DFT results

LiInHf2O6 (R3), +1% uniaxial strain along [0001] by DFT-PBEsol => strain energy per atom 0.450 meV/atom, stress along the uniaxial loading direction (positive for tension) 1.484 GPa
HfZr2GeO8 (Cm), on the lattice of HfTi2GeO8 by vdW-DF2 => calculated direct band gap 3.763 eV
Lu2Bi2AsCl (P3m1), at 3 GPa by PBE+D3(BJ) => cell volume per atom 25.7 Å³ per atom
Zn5S3Se2 (R3m), +1.5% biaxial strain in the (10-10) plane by DFT (LDA) => lattice constant c 47.71 Å, volumetric mass density 4.777 g/cm^3, average nearest-neighbor distance 2.342 Å, minimum first-shell distance around Se 2.388 Å, longest Se–neighbour distance in the first coordination sphere 2.437 Å, out-of-plane strain ε⊥ for the (10-10) orientation -1.264 %
Co2PdNi (Cmmm) by DFT-PBE => magnetic moment per atom 1.14 μB/atom
Na3Fe3GeO8 (P2/m) by DFT-PBEsol => avg. NN distance at the Fe site (6 neighbors) 2.000 Å
Sc2TlBi3 (P-6m2) by r²SCAN+rVV10 => electronic DOS in a window of about ±0.2 eV centered on the Fermi energy 0.667 states/eV per atom
Na4B2O5 (C2/c), +1% biaxial strain in the (100) plane by DFT-PBE => static εr 7.5
InGaAl2O6 (R3) by GW (G₀W₀@PBE) => calculated electronic band gap 5.20 eV
Zr2HfSiO8 (I-4m2) by MACE-MPA-0 (machine-learned potential) => cell volume per atom 12.6 Å³ per atom
rock-salt PbTe (Fm-3m) by SevenNet-0 (machine-learned potential) => Hill-averaged shear modulus GH 21.40 GPa, E_Hill 53.96 GPa, elastic stiffness coefficient c11 97.86 GPa, elastic stiffness coefficient c12 7.41 GPa, elastic stiffness coefficient c44 12.29 GPa, Poisson's ratio (Hill) 0.261; vs lab value: shear modulus 23.1 GPa, Young's modulus 56.9 GPa, C11 104 GPa (rock salt, 300 K), C12 7.7 GPa (altaite, 298 K), C44 13.43 GPa (single crystal, 303.2 K), Poisson's ratio 0.26
Re2MoO9 (P4/mmm) by DFT-PBE => cell volume per atom 13.7 Å³ per atom
NbMo3S3Se2Te3 (Pm), +2.25% uniaxial strain along [100] by rSCAN (remark: doubtful) => electronic DOS in a window of about ±0.4 eV centered on the Fermi energy 0.265 states/eV per atom
TaSiC2 (P3m1) by PET-MAD-S 1.6 (machine-learned potential) => elastic stiffness coefficient c44 86.68 GPa, Poisson's ratio (Hill) 0.272, longitudinal sound speed in the polycrystalline material 6.730 km/s, isotropic aggregate VS 3.766 km/s, Debye temperature from elastic constants 541.6 K
BaTaAsO2 (P4/mmm) by DFT-PBEsol => electronic DOS in a window of about ±0.2 eV centered on the Fermi energy 0.218 states/eV per atom, Hill-averaged shear modulus GH 73.72 GPa, E_Hill 186.7 GPa, elastic stiffness coefficient c11 266.0 GPa, elastic stiffness coefficient c12 139.1 GPa, elastic stiffness coefficient c13 38.76 GPa
YBCO (YBa2Cu3O7), +1% uniaxial strain along [100] by DFT-PBEsol => calculated electronic band gap 0.00 eV
rock salt magnesium monosulfide (Fm-3m) by r²SCAN+D3(BJ)-ATM => cell volume per atom 17.4 Å³ per atom; vs lab value: volume 17.61 Å³/atom (diffraction)
RbAgCl2 (P-3m1) by DFT-PBEsol => lowest zone-center optical phonon frequency (negative if imaginary) 53.54 cm^-1
MnVC2 (Amm2) by DFT-PBEsol => cell volume per atom 7.9 Å³ per atom
CuAl2O2S2 (Imma) by DFT-PBE => electronic DOS in a window of about ±0.4 eV centered on the Fermi energy 0.267 states/eV per atom
AgNiSnO4 (Imma) by PBE+U => cell volume per atom 12.9 Å³ per atom
Sr2NiSi2O7 (P-421m) by PBE+U => maximum site-projected spin moment 1.710 Bohr magnetons
NiAs-type CrTe (P63/mmc) by DFT (r2SCAN) => electronic DOS in a window of about ±0.2 eV centered on the Fermi energy 0.412 states/eV per atom, average Fermi velocity 4.200 10⁵ m/s, near-EF spin polarization 47.03 %, maximum site-projected spin moment 3.813 Bohr magnetons; vs lab value: ordered moment 2.45 μB (NiAs type, for Cr)
TaNb3W4Mo4 (Cm), -3% uniaxial strain along [100] by SevenNet-0 (machine-learned potential) => cell volume per atom 16.7 Å³ per atom